Calculated properties

trigonal Cd2SeTe (space group P3m1) / Stillinger-Weber (force field) / mean atomic volume 30.7 Å3/atom
cubic barium metatitanate / rigid-ion Morse (force field) / mean atomic volume 12.8 Å3/atom; vs lab value: volume = 12.89 Å³/atom (diffraction)
HfSnS3Se (space group P3m1) / SevenNet-l3i5+D3(BJ) (machine-learned potential) / mean atomic volume 22.9 Å3/atom
orthorhombic Ti4Al2BiSb (space group Pmm2), 2/2 SL / DFT (LDA) / mean atomic volume 17.5 Å3/atom
hexagonal MoN (molybdenum mononitride) (space group P63/mmc) / optB88-vdW / mean atomic volume 10.2 Å3/atom; vs lab value: MoN (P63mc): volume = 10.01 Å³/atom (diffraction)
tetragonal Cs2HgPbF6 (space group P4/mmm), 1/1 SL / DFT (PBE) / mean atomic volume 22.0 Å3/atom
monoclinic In2GaAlAs2P2 (space group Cm), 2/2 SL / GFN1-xTB (tight binding) / mean atomic volume 23.9 Å3/atom
trigonal Cd2STe (space group P3m1) / PET-OMat-S (machine-learned potential) / mean atomic volume 31.0 Å3/atom
Mg4SiGe (space group P4/nmm), 2 + 2 superlattice / PET-MAD-S 1.6 (machine-learned potential) / mean atomic volume 21.3 Å3/atom
tetragonal Ti2FeNiSn2 (space group P-4m2), 2/2 SL / PET-OMat-S (machine-learned potential) / mean atomic volume 17.8 Å3/atom
trigonal HgZnTe2 (space group P3m1) / Stillinger-Weber (force field) / mean atomic volume 30.9 Å3/atom
trigonal InAlPSb (space group P3m1) / DFT (PBEsol) / mean atomic volume 27.2 Å3/atom